Benchmark for C5H6ClN3 (P21/c)

Volume: calculated: r2SCAN+rVV10 9.57 Å³/atom | measured: 10.27 Å³/atom (293 K, diffraction); 10.92 Å³/atom (293 K, diffraction)